LDA (VWN) run on GeSb₂S₄, 2D sheet (remark: doubtful: the gap is so narrow that the bands may be crossed or inverted) finished: calculated E_gap = 0.04 eV
r²SCAN run on cubic KTlCr₂F₆ [Fm3̄m] finished: calculated E_gap = 0.00 eV
r²SCAN run on ScTiAl2O6 [I-42m], at 5 GPa finished: calculated E_gap = 0.55 eV
GGA-PBEsol run on rhombohedral Sn₃C₆Si [R3m] finished: calculated E_gap = 0.00 eV
WC run on orthorhombic W₃Re [Immm], uniaxial [010] strain of +1.6% finished: calculated E_gap = 0.00 eV [experimental value: unstrained W3Re (A15, Pm-3n): band gap 0 eV (a metal, no gap)]
HSE06 run on orthorhombic CrVO4 [Cmcm], -1.5% uniaxial strain along [001] finished: calculated E_gap = 3.09 eV [experimental value: unstrained CrVO4 (orthorhombic CrVO4-type (phase III), Cmcm): band gap 2.62 eV (powder, 300 K, optical absorption)]
GGA-PBEsol run on cubic LaFeO₃ [Pm3̄m], same cell size and shape as LaAlO₃ finished: calculated E_gap = 0.00 eV
GGA-PBE run on tetragonal YSc₂GaN₄ [P4/mmm] finished: calculated E_gap = 0.30 eV